Calculated properties

crystal  symmetry  case  functional  remark  result  lab value
AuZn  Pm-3m  in the CuZn lattice  PBEsol  -  bulk modulus 401 GPa  -
MnFe4Co2  Fmm2  -0.8% biaxial strain in the (001) plane  MACE-MPA-0 (machine-learned potential)  -  volume 11 Å³/atom  -
B3 AlP  -  uniaxial strain ε = +1.6% along [110]  PBEsol  -  volume 21 Å³/atom  -
rock-salt ScN  Fm-3m  in the HfN lattice  WC  -  density of states within about 0.2 eV of the Fermi level 0.026 states/eV per atom  -
LaMnFe  Imma  -  MACE-MPA-0 (machine-learned potential)  without LO-TO splitting  highest zone-center phonon frequency 176 cm-1  -
In2GaAs3  P3m1  -  PBEsol  -  volume 26 Å³/atom  -
GeBi2Se2Te2  R3m  -  rVV10  -  lowest optical phonon at the zone centre (negative if imaginary) 31.51 cm⁻¹  -
YLiSi  P-62m  -3.6% biaxial strain parallel to (0001)  PBEsol  -  lattice constant a 6.689 Å; lattice constant c 4.304 Å; density 3.703 g/cm³; mean distance to the nearest neighbour 2.734 Å; shortest distance from Si to its first shell of neighbours 2.644 Å; longest distance from Si to its first shell of neighbours 2.923 Å  unstrained YLiSi (P-62m): a = 7.023, c = 4.212 Å (X-ray diffraction)